DFT results

r2SCAN+rVV10 predicts that Co6HfTaTiSi6 (Fmm2) has a density of electronic states g(E) within roughly 0.4 eV on either side of the Fermi level of 0.484 states/eV per atom. AM05 predicts that the yttrium hafnium nitride Y5HfN6 (C2/m) has a density of electronic states g(E) within roughly 0.4 eV on either side of the Fermi level of 0.123 states/eV per atom. SCAN+rVV10 gives V8CrMo3 intermetallic (C2/m) (under biaxial strain of +1.5% in the (100) plane) a density of electronic states g(E) within roughly 0.4 eV on either side of the Fermi level of 1.174 states/eV per atom. r²SCAN gives La8IrRuZn6 intermetallic (Cmmm) a density of electronic states g(E) within roughly 0.4 eV on either side of the Fermi level of 0.708 states/eV per atom. PBEsol gives NbCo2Ag intermetallic (Fm-3m) a density of electronic states g(E) within roughly 0.4 eV on either side of the Fermi level of 0.728 states/eV per atom. PBEsol gives W2Ru6SiGe3 (I4mm) a density of electronic states g(E) within roughly 0.4 eV on either side of the Fermi level of 0.487 states/eV per atom. r2SCAN+D3(BJ) predicts that C10H4P2S2 (P21/c) (remark: doubtful: the k-mesh, or the interpolation on it, may be too coarse) has a density of electronic states g(E) within roughly 0.4 eV on either side of the Fermi level of 0.112 states/eV per atom. vdW-DF2 predicts that Cu2HgPbS3Se (Cm) has a density of electronic states g(E) within roughly 0.4 eV on either side of the Fermi level of 0.396 states/eV per atom. PBEsol gives ScHf2Fe9 intermetallic (R-3m) (uniaxial strain ∥ [0001]: -4.5%, transverse dimensions constant) a density of electronic states g(E) within roughly 0.4 eV on either side of the Fermi level of 1.087 states/eV per atom, a DOS spin polarization near EF of -10.63 %, a largest local magnetic moment (spin contribution) of 1.663 μB, an E_strain of 27.82 meV per atom and a stress along the uniaxial loading direction (positive for tension) of -15.56 GPa. PBEsol predicts that ZrNbIr10 (C2/m) has a density of electronic states g(E) within roughly 0.4 eV on either side of the Fermi level of 0.759 states/eV per atom, a G_Hill of 200.9 GPa, a VRH Young's modulus of 502.3 GPa, a Poisson's ratio from the Hill-averaged bulk and shear moduli of 0.250, a longitudinal sound speed in the polycrystalline material of 5.508 km/s and a S-wave velocity of the polycrystalline material of 3.180 km/s. r²SCAN gives MnFe14Al intermetallic (Cmmm) (+1% axial strain in the [001] direction) a density of electronic states g(E) within roughly 0.4 eV on either side of the Fermi level of 0.739 states/eV per atom, a DOS spin polarization near EF of -16.37 % and a largest local magnetic moment (spin contribution) of 2.594 μB. PBEsol gives ZrTa3Si2C6 (P3m1) a density of electronic states g(E) within roughly 0.4 eV on either side of the Fermi level of 0.275 states/eV per atom. PBEsol gives Ti3Rh5Al4 intermetallic (Pmm2) a density of electronic states g(E) within roughly 0.4 eV on either side of the Fermi level of 0.593 states/eV per atom. r2SCAN+SOC predicts that the copper tungsten sulfide CuWS4 (P2/c) (pressure: 2 GPa) has a density of electronic states g(E) within roughly 0.4 eV on either side of the Fermi level of 0.470 states/eV per atom. r²SCAN predicts that the yttrium niobium oxide Y5Nb2O12 (C2/m) has a density of electronic states g(E) within roughly 0.4 eV on either side of the Fermi level of 0.081 states/eV per atom. PBEsol gives MgY2Zn2Cd2 intermetallic (P-1) (P-1 ordering, 29% unlike pairs) a density of electronic states g(E) within roughly 0.4 eV on either side of the Fermi level of 0.617 states/eV per atom and an energy relative to the ordered C2/m structure of 18.57 meV per atom. PBEsol predicts that IrIn2 intermetallic (Fddd) (-2.25% axial strain in the [100] direction) has a density of electronic states g(E) within roughly 0.4 eV on either side of the Fermi level of 0.516 states/eV per atom, an E_strain of 4.582 meV per atom and a stress along the uniaxial loading direction (positive for tension) of -3.261 GPa. MS0 predicts that FeRh2In intermetallic (P4/mmm) (magnetic ordering: UUD) has a density of electronic states g(E) within roughly 0.4 eV on either side of the Fermi level of 0.517 states/eV per atom, a DOS spin polarization near EF of -25.73 %, a largest local magnetic moment (spin contribution) of 3.390 μB and an energy referenced to the calculation started from parallel spins of 7.228 meV per Fe atom. SCAN+rVV10 gives Cu3ZnAl2 (Immm) a density of electronic states g(E) within roughly 0.4 eV on either side of the Fermi level of 0.177 states/eV per atom. LDA predicts that Sn3Ge7Si2 (Cm) (under biaxial strain of +1% in the (010) plane) has a density of electronic states g(E) within roughly 0.4 eV on either side of the Fermi level of 0.152 states/eV per atom. PBEsol predicts that IrO2 (Pa-3) has a density of electronic states g(E) within roughly 0.4 eV on either side of the Fermi level of 0.615 states/eV per atom. r²SCAN gives the lanthanum rhodium germanide LaRh6Ge4 (P-6m2) a density of electronic states g(E) within roughly 0.4 eV on either side of the Fermi level of 0.391 states/eV per atom. OFR2 gives CaLaLiIn (P-43m) a density of electronic states g(E) within roughly 0.4 eV on either side of the Fermi level of 0.833 states/eV per atom. PBEsol predicts that La4PtSeS2 (Imma) (Imma ordering, 46% unlike pairs) has a density of electronic states g(E) within roughly 0.4 eV on either side of the Fermi level of 0.644 states/eV per atom and an energy relative to the ordered P2/m structure of 0.509 meV per atom. optB86b-vdW gives Ag4PbGeS6 (Cm) (pressure: 8 GPa) a density of electronic states g(E) within roughly 0.4 eV on either side of the Fermi level of 0.260 states/eV per atom. r²SCAN predicts that Mo16AgAu (C2/m) (+1.6% uniaxial strain along [100], other dimensions held) has a density of electronic states g(E) within roughly 0.4 eV on either side of the Fermi level of 0.822 states/eV per atom, an E_strain of 3.784 meV per atom and a stress along the uniaxial loading direction (positive for tension) of 4.724 GPa. BEEF-vdW predicts that MgMnRu2 intermetallic (R-3m) (under biaxial strain of -1.5% in the (0001) plane) has a density of electronic states g(E) within roughly 0.4 eV on either side of the Fermi level of 1.050 states/eV per atom and a largest local magnetic moment (spin contribution) of 2.374 μB. r²SCAN gives Pb6Ge3Si5 (R3m) (keeping the Sn6Ge3Si5 lattice) a density of electronic states g(E) within roughly 0.4 eV on either side of the Fermi level of 0.184 states/eV per atom. r²SCAN gives the lutetium nickel oxide LuNiO3 (Pnma) (applied [010]–[100] shear of +4.5%) a density of electronic states g(E) within roughly 0.4 eV on either side of the Fermi level of 0.136 states/eV per atom, a DOS spin polarization near EF of 98.83 %, a largest local magnetic moment (spin contribution) of 0.976 μB, an E_strain of 7.229 meV per atom and a shear stress τ of 5.058 GPa. Measurements on LuNiO3 (Pnma) find an ordered moment of 1.4 μB (for Ni, the larger of two Ni sites' moments, at 2 K, by neutron diffraction, on a powder). TM gives Mn4CoIr7Al4 intermetallic (P-43m) a density of electronic states g(E) within roughly 0.4 eV on either side of the Fermi level of 0.499 states/eV per atom, a DOS spin polarization near EF of 92.59 % and a largest local magnetic moment (spin contribution) of 3.260 μB. SCAN gives FeIr2Al4 intermetallic (I4/mmm) a density of electronic states g(E) within roughly 0.4 eV on either side of the Fermi level of 0.273 states/eV per atom. PBEsol predicts that Ti3Re8Al intermetallic (P3m1) (under biaxial strain of -3% in the (0001) plane) (remark: doubtful: the average over energy may be far from the value at the Fermi level itself, and can even change the other way) has a density of electronic states g(E) within roughly 0.4 eV on either side of the Fermi level of 0.783 states/eV per atom.